According to PET-MAD-S 1.6 (machine-learned potential), scheelite-type zirconium germanate ((001) plane strained biaxially by -0.75%) (remark: without LO-TO splitting) has an ω_max(Γ) of 798 cm^-1. In the lab, unstrained ZrGeO4 (I41/a) shows a highest zone-centre phonon of 802 cm⁻¹ (powder, Raman spectroscopy).